Computed values

SnSi3 in R3m, +1.5% uniaxial strain along [11-20] by PBEsol => energy relative to the unstrained cell 1.847 meV/atom, uniaxial stress, positive in tension 1.669 GPa
Ga5Al3As2Sb6 in Pm by PET-OMat-S+D3(BJ) (machine-learned potential) (remark: without LO-TO splitting) => highest zone-center phonon 347 cm-1
tetragonal potassium hexachlorostannate, -1.5% uniaxial strain along [001] by r2SCAN => energy relative to the unstrained cell 0.355 meV/atom, uniaxial stress, positive in tension -0.214 GPa
alpha-Zn3P2 in P42/nmc by PBE => volume 18.9 Å³/atom [experiment: volume = 18.59 Å³/atom (diffraction)]
Na7LiB4O10 in P1, -1% biaxial strain in the (001) plane by PBE => electron effective mass 0.54 m_e
LaBiV₂O₈ in No. 119 by r2SCAN => calculated smallest direct gap 3.579 eV
CsCl-type lithium auride by PBEsol (remark: doubtful) => volume 14.3 Å³/atom
CdMgSSe in No. 160 by PET-OMat-S (machine-learned potential) => volume 26.4 Å³/atom
Y₂GaAs₃ in No. 187 by PBEsol => lattice constant a 3.956 Å, lattice constant c 10.04 Å, density 5.761 g/cm³, mean distance to the nearest neighbour 2.809 Å
InGaPSb in No. 8, -2.4% uniaxial strain along [001], other dimensions held by PBEsol => energy relative to the unstrained cell 4.404 meV/atom, uniaxial stress, positive in tension -2.135 GPa
Ga₄TeSeS₂ in No. 42, -1.5% uniaxial strain along [001] by r2SCAN => volume 24.4 Å³/atom
AgAlO₂ (silver aluminate) in No. 160, at 1.5 GPa by PBE => electron effective mass 0.32 m_e
hydrophilite (calcium chloride), -1.2% biaxial strain in the (010) plane by PBE (remark: doubtful: the cell may not be fully relaxed) => lowest optical phonon at the zone centre (negative if imaginary) 23.98 cm⁻¹, mean electronic relative permittivity 2.752, long-wavelength refractive index (mean over directions) 1.659 [experiment: unstrained CaCl2 (hydrophilite, Pnnm): refractive index = 1.605 (at 589 nm)]
NbReS2Se2 in P3m1 by PBE+D3(BJ) => density of states within about 0.2 eV of the Fermi level 0.787 states/eV per atom
L10 NiFe in P4/mmm by BLYP => density of states within about 0.2 eV of the Fermi level 0.593 states/eV per atom, mean Fermi velocity 4.700 10⁵ m/s, spin polarisation near the Fermi level -43.38 %, largest spin moment on one atom 2.612 μB [experiment: NiFe (alloy, Fm-3m): ordered moment = 2.6 μB (for Fe, neutron diffuse scattering)]
MgBi in No. 187, +2% biaxial strain in the (0001) plane, other dimensions held by LDA => calculated band gap 0.00 eV
WMoS₂Se₂ in No. 6 by vdW-DF-cx (remark: doubtful) => electron effective mass 0.56 m_e
In₆Al₂P₇As in No. 156 by r2SCAN => electron effective mass 0.11 m_e
MoCrS₄ in No. 187 by PBE+D3(BJ) (remark: without LO-TO splitting) => highest zone-center phonon 500 cm-1
Ni3PdIn2 in I4mm by PBE => density of states within about 0.2 eV of the Fermi level 0.518 states/eV per atom
HfTiOs₂As₂ in No. 38 by r2SCAN (remark: doubtful: the average over energy may be far from the value at the Fermi level itself, and can even change the other way) => density of states within about 0.4 eV of the Fermi level 0.512 states/eV per atom
MoReSe4 in Cm by PBE+D3(BJ) => volume 19.6 Å³/atom
VO2 in I41/amd by PET-OMat-S (machine-learned potential) => volume 11.4 Å³/atom [experiment: VO2 (P21/c): volume = 9.84 Å³/atom (diffraction)]
HfCrO₄ in No. 14 by PBE+U => formation energy -2.98 eV/atom
GaAlSb₂ in No. 115 by CHGNet 0.3.0 (machine-learned potential) => volume 29.8 Å³/atom
Pb₃Ge₅S₃Se₅, two-dimensional structure, on the lattice of Sn3Ge5S3Se5 by optB88-vdW (remark: doubtful) => ionization potential 5.24 eV
In₂Al₂As₃P in No. 6 by PBEsol => bulk modulus 66 GPa
OsIrSe₄ in No. 10, at 3 GPa by rVV10 => longest distance from Os to its first shell of neighbours 2.526 Å, change in volume -4.337 %
rhombohedral tungsten disulfide, +2% biaxial strain in the (10-10) plane by PBE+D3(BJ) => lowest optical phonon at the zone centre (negative if imaginary) 289.8 cm⁻¹
Sn₃GeO₈ in No. 148 by PBE => volume 10.9 Å³/atom
CdZn₂Te₃ in No. 186 by r2SCAN => volume 30.7 Å³/atom
RuIr in No. 166, +1.2% shear strain between [0001] and [1-100] by CHGNet 0.3.0 (machine-learned potential) => energy relative to the unstrained cell 0.398 meV/atom, shear stress 0.776 GPa